- GaBe2LiS4 in I-4, P_S center: the study of a defect (r2SCAN, against HSE06's band edges) defect's formation energy in mid-gap, under the growth that favours it 1.60 eV
- Ba5O4Te in Cmmm: r²SCAN net magnetic moment 0.00 μB per atom
- Ac2La6O10NF in P2/m: r²SCAN volume 17.1 Å³ per atom
- (001) RuMg2Er2 surface in I4/mmm, another cut: r²SCAN surface energy 0.81 J/m²
- (210) AlBeCo2 surface in Fm-3m, no spin: r²SCAN surface energy 2.97 J/m²
- BeCu15B16PSe31 in P1: r2SCANh density 5.61 g/cm³, energy above competing phases 30 meV/atom
- MnIn2Ga8HfF36 in C2: r²SCAN shear modulus 34 GPa, Young's modulus 72 GPa
- zirconium cobalt (ZrCo) in Cmcm: r2SCAN+rVV10 volume 16.2 Å³ per atom [measured: ZrCo (Pm-3m): volume 16.29 Å³/atom (diffraction)]
- V2SiO4 in Pmma, neutral Si vacancy, Si-rich: r²SCAN formation energy 2.35 eV
- Ga2HgF6 in Fd-3m: r2SCAN+rVV10 density 5.85 g/cm³, cohesive energy 3.90 eV/atom
- (111) Cu3S2 surface in Ia-3: RPBE adsorption energy of H by RPBE -0.08 eV
- Si9Se2 in P-4m2: r2SCAN+rVV10 shear modulus 32 GPa, Young's modulus 79 GPa